Computed values

Task: estimate the DFT (PBE) result for Gd1 S6 Y3 (#146).
Answer: calculated VBM–CBM gap 1.8 eV

Task: estimate the HSE06 hybrid DFT result for Pa1 S4 Tl3 (#217).
Answer: calculated VBM–CBM gap 1.6 eV

Q: What does r2SCAN+rVV10 give for Bi2 Pb1 Te5 Zn1 (#160)?
A: The density is 7.34 g/cc and the cohesive energy is 2.82 eV/atom.

When Tl4PbTe3 (I4/mcm) is measured, the volume is 31.96 Å³/atom (diffraction).
Task: estimate the DFT (PBE) result for Tl4PbTe3 (I4/mcm).
Answer: atomic volume 34 Å^3/atom

Q: What does r2SCAN+rVV10 give for Ba2 Ra1 Sb2 (#62)?
A: The atomic volume is 45 Å^3/atom.

Task: estimate the r2SCAN+rVV10 result for Cl6 Tl2 W1 (#139).
Answer: magnetization M 0.0 μB per atom

Q: What does r2SCAN meta-GGA give for B1 C2 I1 Sr1 (#4)?
A: The bulk elastic modulus is 44 GPa.

Task: estimate the r2SCAN meta-GGA result for Al1 Pt2 Sc2 (#127).
Answer: E_f -1.1 eV/atom

In experiments on FeF3 (trigonal, R-3c), the formation enthalpy is -1042 kJ/mol.
Q: What does r2SCAN+U give for FeF3 (Fd-3m)?
A: The E_f is -2.6 eV/atom.

Q: What does r2SCAN meta-GGA give for Gd1 Ni4 Sn1 (#216)?
A: The magnetization M is 0.0 μB per atom.

Q: What does r2SCAN+U give for Li2 Mn1 O6 Te1 (#163)?
A: The largest local moment is 2.58 μB, the magnetisation μ0M is 0.00 T and the energy change from FM to the most stable non-FM ordering is -3 meV per magnetic atom.

Q: What does DFT (PBE) give for Gd2 Ge2 In1 (#127)?
A: The E_f is -0.7 eV/atom.

Q: What does PBEsol, quasi-harmonic to first order give for tetragonal LaOF (P4/nmm)?
A: The average linear thermal expansion coefficient at 300 K (PBEsol) is 14.1 10⁻⁶/K, the mean linear CTE (300–1000 K, PBEsol) is 15.1 10⁻⁶/K, the Grüneisen γ (PBEsol, 300 K) is 2.08, the αa at 300 K (PBEsol) is 13.3 10⁻⁶/K, the PBEsol thermal expansion coefficient of lattice parameter b at T = 300 K is 13.3 10⁻⁶/K and the CTE ∥ c at 300 K (PBEsol) is 15.7 10⁻⁶/K.

Task: estimate the PBEsol+DMFT at 600 K, paramagnetic result for B2 Ge1 Mn1 O6 (#148) (double counting: following, kelvin: 600).
Answer: paramagnetic bandgap Eg calculated with DMFT 4.6 eV, largest long-time local moment (z component, paramagnetic DMFT) 4.9 μB and largest instantaneous local magnetic moment along one axis from DMFT 4.89 μB

Q: What does r2SCAN meta-GGA give for Na4Cu2Hg2S5 (Fmm2)?
A: The E_f is -0.7 eV/atom.

Q: What does r2SCAN meta-GGA give for ordered CoGa₀.₅Al₀.₅ (#225)?
A: The atomic volume is 12 Å^3/atom.

Task: estimate the r2SCAN meta-GGA result for Co1 Mn1 S2 (#160).
Answer: largest local moment 4.02 μB, magnetisation μ0M 0.00 T and energy change from FM to the most stable non-FM ordering -235 meV per magnetic atom

Q: What does r2SCAN meta-GGA give for Nb1 O6 V2 (#136)?
A: The largest local moment is 1.17 μB, the magnetisation μ0M is 0.37 T and the magnitude of the spin polarization at the Fermi level is 100 %.

Task: estimate the r2SCAN meta-GGA result for AgIrF6 (P-1) (remark: the magnetic order is undecided).
Answer: magnetization M 0.2 μB per atom

Q: What does r2SCAN meta-GGA give for Ba1 Mg5 Sb4 (#164)?
A: The atomic volume is 29 Å^3/atom.

Task: estimate the r2SCANh result for Lu2 O6 Ti1 Zn1 (#14).
Answer: calculated direct gap Eg^dir 4.43 eV, density 8.45 g/cc and signed distance to the hull of all other phases (positive above) 23 meV atom⁻¹

Q: What does r2SCAN meta-GGA give for Rh3 V1 (#194)?
A: The magnetization M is 0.0 μB per atom.

As measured, Eu1 Ni5 (P6/mmm) has a density of 8.96 g/cm³ (CaCu5 type, X-ray density from lattice constants).
Q: What does DFT (PBE) give for Eu1 Ni5 (#191)?
A: The density is 8.76 g/cc, the signed distance to the hull of all other phases (positive above) is -24 meV atom⁻¹, the cohesive energy is 4.46 eV/atom and the density of states at the Fermi level is 1.83 per eV per atom.

Q: What does r2SCAN+rVV10 give for Cs1 Rb1 Se1 (#129)?
A: The density is 3.63 g/cc, the signed distance to the hull of all other phases (positive above) is 34 meV atom⁻¹ and the cohesive energy is 2.72 eV/atom.